First-principles data

Cs<sub>2</sub>MgI<sub>3</sub>Cl (Immm, #71) by HLE17 → m<sub>e</sub>* 0.56 m₀
RaSrSTe (R3m, #160), uniaxially strained by +2% along [0001] by WC → theoretical lowest direct band-gap energy E<sub>dir</sub> 2.018 eV
AgCuAl2 (I-4m2) by HSE06 → theoretical electronic band gap 0.00 eV
ZnCdSn3O8 (Cm) by HSE06 → cell volume per atom 13.0 A^3/atom
ordered Cd<sub>0.6</sub>Mg<sub>0.4</sub>Se<sub>0.4</sub>Te<sub>0.6</sub> (R3m, #160) by r²SCAN → m<sub>e</sub>* 0.14 m₀
NaSrP (R-3m) by PBEsol (remark: doubtful) → harmonic mean of the directional hole effective masses 0.568 m₀
AuIn2 (Fm-3m) by MS2 → cell volume per atom 22.9 A^3/atom; vs observed: volume 22.91 Å³/atom (diffraction)
tetragonal Cr<sub>2</sub>B by WC → density of states N(E) averaged over approximately E<sub>F</sub> ± 0.4 eV 0.830 states/eV per atom